| Compound | Space group | Case | Functional | Result | measured |
|---|---|---|---|---|---|
| SbNbO4 | C2/c, monoclinic | - | DFT-PBEsol | median optical transition energy E_med 5.141 eV | - |
| Sb3Ga3N5As | P3m1, trigonal | - | r2SCAN+D3(BJ) | length of lattice vector a 3.244 Å; c lattice constant 22.93 Å; calculated density 5.714 g/cm^3; nearest-neighbor distance averaged over all atoms 2.044 Å; shortest bond length from Sb to its first coordination sphere 2.135 Å; largest Sb–ligand distance in the first coordination shell 2.246 Å | - |
| Ga2Hf3 | P4/mbm, tetragonal | - | DFT-PBEsol | elastic stiffness coefficient c33 163.6 GPa; elastic stiffness coefficient c44 104.6 GPa; Hill-averaged Poisson ratio 0.255; isotropic aggregate V_P 4.407 km/s; polycrystalline transverse sound velocity 2.526 km/s; elastic-constant Debye temperature T_D 314.8 K | - |
| AlAgGeS4 | P1, triclinic | - | TASK | median optical transition energy E_med 7.066 eV | - |
| MoNb2TaS8 | Pmm2, orthorhombic | P = 1 GPa | r2SCAN+D3(BJ) | largest S–ligand distance in the first coordination shell 2.472 Å; volume change -2.034 % | - |
| TiTaRe3 | Fmm2 | at 5 GPa | MVS | N(E) within ~0.2 eV of E_F 0.497 states/eV per atom | - |
| ZnMgSe2 | R3m, rhombohedral | - | DFT-PBEsol | enthalpy of formation -0.93 eV/atom | - |
| Cs2ReF2I4 | I4/mmm | - | BEEF-vdW | magnetic moment 0.33 μB/atom | - |
| ZnO | P3m1, trigonal | (0001) biaxial strain, ε = +2.4% | hybrid DFT (HSE06) | calculated E_g 2.42 eV | unstrained ZnO (phase not stated): band gap 3.37 eV (intrinsic ZnO) |
| BaIr2Tl5 | Immm | - | DFT (r2SCAN) | N(E) within ~0.2 eV of E_F 0.466 states/eV per atom | - |
| IrKS2 | P-3m1, trigonal | - | DFT (r2SCAN) | directionally averaged hole effective mass (harmonic mean) 0.955 m₀; shear modulus (VRH average) 43.71 GPa; E_VRH 110.6 GPa; elastic stiffness coefficient c11 167.8 GPa; elastic stiffness coefficient c12 57.90 GPa | - |
| NbBiBa2O6 | P-1, triclinic | - | hybrid DFT (HSE06) | calculated E_g 3.04 eV | NbBiBa2O6 (double perovskite, R-3): band gap 2.8 eV (film, 300 K, UV-vis-NIR absorption) |
| Rb2SiSb2 | Ibam, orthorhombic | (010) biaxial strain, ε = -0.5% | SOGGA | mean atomic volume 37.5 Å^3/atom | - |
| Ti4CaBa3O10 | I4/mmm, tetragonal | - | DFT (r2SCAN) | lowest zone-center optical phonon frequency (negative if imaginary) -100.1 1/cm | - |
| SnSrO3 | R-3, rhombohedral | - | PET-MAD-S 1.6 (machine-learned potential) | elastic stiffness coefficient c44 51.25 GPa; Hill-averaged Poisson ratio 0.315; isotropic aggregate V_P 5.798 km/s; polycrystalline transverse sound velocity 3.012 km/s; elastic-constant Debye temperature T_D 409.6 K | - |
| Al2ScLaO6 | P4/mmm, tetragonal | - | DFT-PBEsol | directionally averaged hole effective mass (harmonic mean) 0.764 m₀ | - |